According to r²SCAN, ordered Mg₀.₂₅Cd₀.₇₅O (#38) has a theoretical energy band gap of 0.72 eV.
According to GGA-PBE, NbWHfC₃ (#164) (under 15 GPa) has a theoretical energy band gap of 0.00 eV.
According to PW91, CaCuO2 (P4/mmm) (+3.6% biaxial strain in the (001) plane, other dimensions held) has a theoretical energy band gap of 0.00 eV. As measured, unstrained CaCuO2 (P4/mmm) has a band gap of 1.5 eV.
At the r²SCAN level, RhSn (P63/mmc) shows a theoretical energy band gap of 0.00 eV.
According to RPBE, SnZnSc₂O₆ (#187) has a theoretical energy band gap of 0.55 eV.
At the DFT-LDA level, ordered GeS₀.₂₅Se₀.₇₅ (#6) (-0.75% [010] uniaxial strain) shows a theoretical energy band gap of 0.71 eV. When GeS0.25Se0.75 (alloy, Pnma) is measured, the band gap is 1.27 eV (nanostructure, diffuse reflectance).
According to HSE, SnSSe (P2/m) has a theoretical energy band gap of 1.51 eV. Measurements on SnSSe (alloy, P-3m1) find a band gap of 1.59 eV (nanostructure, diffuse reflectance).
At the GGA-PBE level, Mo4S3Se3Te2 (P3m1) (+0.8% biaxial strain in the (0001) plane) (remark: doubtful: the gap is so narrow that the bands may be crossed or inverted) shows a theoretical energy band gap of 0.14 eV.
At the GW (G₀W₀@PBE) level, chalcopyrite MgSiN₂ shows a theoretical energy band gap of 4.89 eV. In experiments on MgSiN2 (wurtzite-type superstructure, orthorhombic, Pna21), the band gap is 5.6 eV (powder, X-ray absorption and emission spectroscopy).
According to RPBE, PdLi₂O₂ (#71) (+3% (100) biaxial strain) has a theoretical energy band gap of 0.98 eV.
According to HSE06@PBE, ordered In₀.₅Ga₀.₅S₀.₂₅Se₀.₇₅ (#156) (+1% (0001) biaxial strain) has a theoretical energy band gap of 1.09 eV.
At the GW (G₀W₀@PBE) level, ordered W₀.₅Mo₀.₅Se₂ (#187) (+2.25% (0001) biaxial strain) shows a theoretical energy band gap of 1.12 eV. In the lab, W0.5Mo0.5Se2 (monolayer, P63/mmc) shows an optical gap of 1.65 eV (monolayer, 12 K, photoluminescence).
According to GGA-PBE, ordered Mg₀.₅Zn₀.₅Se (#156) has a theoretical energy band gap of 1.55 eV.
At the PBE+U level, a freestanding sheet of CrOBr (biaxially strained in plane by -1.5%) shows a theoretical energy band gap of 1.09 eV.
According to r²SCAN, In₂BN₃ (#156) has a theoretical energy band gap of 0.51 eV.
At the WC level, Nb₄CN₃ (#156) shows a theoretical energy band gap of 0.00 eV.
At the WC level, Ga₂AlN₃ (#36) (ε = +3.6% along [010], all other strain components zero) shows a theoretical energy band gap of 2.31 eV. When Ga2AlN3 (alloy, P63mc) is measured, the band gap is 4.09 eV (film, photoluminescence peak).
According to GGA-PBEsol, ordered Ge₀.₁Si₀.₉ (#160) has a theoretical energy band gap of 0.46 eV.
According to r²SCAN, Ca₃P₂ (#164) has a theoretical energy band gap of 1.67 eV.
At the GW (G₀W₀@PBEsol) level, CuPt-ordered GaAlAs2 (R3m) (at 2 GPa) shows a theoretical energy band gap of 1.85 eV.
At the r²SCAN level, RuSi (#198) (using the CoSi cell parameters) shows a theoretical energy band gap of 0.26 eV.
According to GGA-PBE, Sn₂CSi (#160) ((0001) plane strained biaxially by +1%, remaining dimensions unchanged) has a theoretical energy band gap of 0.00 eV.
According to GGA-PBE, cubic TiSnO₃ (#221) has a theoretical energy band gap of 1.11 eV. As measured, TiSnO3 (R-3) has a band gap of 1.82 eV (powder, diffuse reflectance).
According to GW (G₀W₀@PBE), Mg₃S₂Se (#164) has a theoretical energy band gap of 3.26 eV.